Computed values

beta-silicon nitride [P63/m, no. 176] ((0001)-plane biaxial strain: +1.5%) was studied in PET-OMat-S (machine-learned potential), where its mean lattice thermal conductivity at 300 K equals 157.1 W/(m K), its lattice thermal conductivity across the c axis at 300 K equals 112.7 W/(m K), its lattice thermal conductivity along the c axis at 300 K equals 245.9 W/(m K) and its mean lattice thermal conductivity at 300 K with a single isotope of each element equals 164.0 W/(m K). When unstrained Si3N4 (P63/m) is measured, the thermal conductivity is 29 W/(m K) (ceramic, hot-pressed sintered body) and the thermal conductivity is 69 W/(m K) (in the basal plane, 300 K). When unstrained Si3N4 (β, P63/m) is measured, the thermal conductivity is 180 W/(m K) (along c, individual grain in sintered ceramic, thermoreflectance microscopy).
Within PET-MAD-S 1.6 (machine-learned potential), GaAlPSb [Pmm2, no. 25] ((010)-plane biaxial strain: +1%) is found to have a mean lattice thermal conductivity at 300 K of 25.60 W/(m K) and a mean lattice thermal conductivity at 300 K with a single isotope of each element of 26.26 W/(m K).
ScAl2N3 [I-4m2, no. 119] (-0.75% axial strain in the [100] direction) was studied in PET-OMat-S (machine-learned potential), where its mean lattice thermal conductivity at 300 K equals 93.12 W/(m K), its lattice thermal conductivity across the c axis at 300 K equals 113.8 W/(m K) and its mean lattice thermal conductivity at 300 K with a single isotope of each element equals 93.20 W/(m K).
Ga2Al3N5 [R3m, no. 160] (at 2 GPa) was studied in PET-OMAD-S (machine-learned potential), where its mean lattice thermal conductivity at 300 K equals 120.8 W/(m K), its lattice thermal conductivity across the c axis at 300 K equals 147.4 W/(m K) and its mean lattice thermal conductivity at 300 K with a single isotope of each element equals 128.7 W/(m K).
Within PET-OMAD-S (machine-learned potential), GaB2As3 [P3m1, no. 156] is found to have a mean lattice thermal conductivity at 300 K of 50.35 W/(m K), a lattice thermal conductivity across the c axis at 300 K of 61.75 W/(m K), a lattice thermal conductivity along the c axis at 300 K of 27.57 W/(m K) and a mean lattice thermal conductivity at 300 K with a single isotope of each element of 51.55 W/(m K).
Within PET-MAD-S 1.6 (machine-learned potential), GaB7N8 [P3m1, no. 156] is found to have a mean lattice thermal conductivity at 300 K of 122.5 W/(m K), a lattice thermal conductivity across the c axis at 300 K of 115.2 W/(m K), a lattice thermal conductivity along the c axis at 300 K of 137.0 W/(m K) and a mean lattice thermal conductivity at 300 K with a single isotope of each element of 144.4 W/(m K).
Li2CdZnAs2 [R3m, no. 160] was studied in r²SCAN, where its mean lattice thermal conductivity at 300 K equals 3.569 W/(m K), its lattice thermal conductivity across the c axis at 300 K equals 3.750 W/(m K), its lattice thermal conductivity along the c axis at 300 K equals 3.206 W/(m K) and its mean lattice thermal conductivity at 300 K with a single isotope of each element equals 3.630 W/(m K).
HgZn3S4 [P-4m2, no. 115] was studied in PET-OMAD-S (machine-learned potential), where its mean lattice thermal conductivity at 300 K equals 3.911 W/(m K), its lattice thermal conductivity across the c axis at 300 K equals 4.902 W/(m K), its lattice thermal conductivity along the c axis at 300 K equals 1.930 W/(m K) and its mean lattice thermal conductivity at 300 K with a single isotope of each element equals 4.058 W/(m K).
Within PBEsol, CdZnO2 [R3m, no. 160] (remark: doubtful) is found to have a mean lattice thermal conductivity at 300 K of 6.493 W/(m K), a lattice thermal conductivity along the c axis at 300 K of 3.599 W/(m K) and a mean lattice thermal conductivity at 300 K with a single isotope of each element of 6.679 W/(m K).
Within PET-OMat-S (machine-learned potential), aluminum thiophosphate [I-4, no. 82] ((001)-plane biaxial strain: +1.5%) is found to have a mean lattice thermal conductivity at 300 K of 7.891 W/(m K), a lattice thermal conductivity across the c axis at 300 K of 7.890 W/(m K), a lattice thermal conductivity along the c axis at 300 K of 7.893 W/(m K) and a mean lattice thermal conductivity at 300 K with a single isotope of each element of 7.948 W/(m K).
Within r²SCAN, GaAlN2 [R-3m, no. 166] (at 1.5 GPa) (remark: doubtful) is found to have a mean lattice thermal conductivity at 300 K of 21.75 W/(m K), a lattice thermal conductivity across the c axis at 300 K of 21.47 W/(m K), a lattice thermal conductivity along the c axis at 300 K of 22.32 W/(m K) and a mean lattice thermal conductivity at 300 K with a single isotope of each element of 21.94 W/(m K).
Within PET-MAD-S 1.6 (machine-learned potential), lanthanum fluorosulfide [P63/mmc, no. 194] is found to have a mean lattice thermal conductivity at 300 K of 3.491 W/(m K), a lattice thermal conductivity across the c axis at 300 K of 3.852 W/(m K), a lattice thermal conductivity along the c axis at 300 K of 2.769 W/(m K) and a mean lattice thermal conductivity at 300 K with a single isotope of each element of 3.494 W/(m K).
BeTe [F-43m] (-1% uniaxial strain along [001]) was studied in PBEsol, where its mean lattice thermal conductivity at 300 K equals 86.48 W/(m K), its lattice thermal conductivity across the c axis at 300 K equals 87.15 W/(m K), its lattice thermal conductivity along the c axis at 300 K equals 85.16 W/(m K) and its mean lattice thermal conductivity at 300 K with a single isotope of each element equals 177.1 W/(m K).
GeSiO4 [I41md, no. 109] was studied in PET-OMat-S+D3(BJ) (machine-learned potential), where its mean lattice thermal conductivity at 300 K equals 28.47 W/(m K), its lattice thermal conductivity across the c axis at 300 K equals 24.47 W/(m K), its lattice thermal conductivity along the c axis at 300 K equals 36.48 W/(m K) and its mean lattice thermal conductivity at 300 K with a single isotope of each element equals 29.44 W/(m K).
TiSi3C4 [R3m, no. 160] (at 4 GPa) was studied in PET-MAD-S 1.6 (machine-learned potential), where its mean lattice thermal conductivity at 300 K equals 188.7 W/(m K), its lattice thermal conductivity across the c axis at 300 K equals 240.2 W/(m K) and its mean lattice thermal conductivity at 300 K with a single isotope of each element equals 218.4 W/(m K).
Within PET-MAD-S 1.6 (machine-learned potential), alpha-copper indium diselenide (-0.8% axial strain in the [110] direction) is found to have a mean lattice thermal conductivity at 300 K of 6.072 W/(m K), a lattice thermal conductivity across the c axis at 300 K of 5.950 W/(m K), a lattice thermal conductivity along the c axis at 300 K of 6.317 W/(m K) and a mean lattice thermal conductivity at 300 K with a single isotope of each element of 6.106 W/(m K). In experiments on unstrained CuInSe2 (I-42d), the thermal conductivity is 3.7 W/(m K) (298 K) and the thermal conductivity is 0.086 W/(cm K) (273 K). In experiments on unstrained CuInSe2 (chalcopyrite, I-42d), the thermal conductivity is 3.7 W/(m K) (300 K).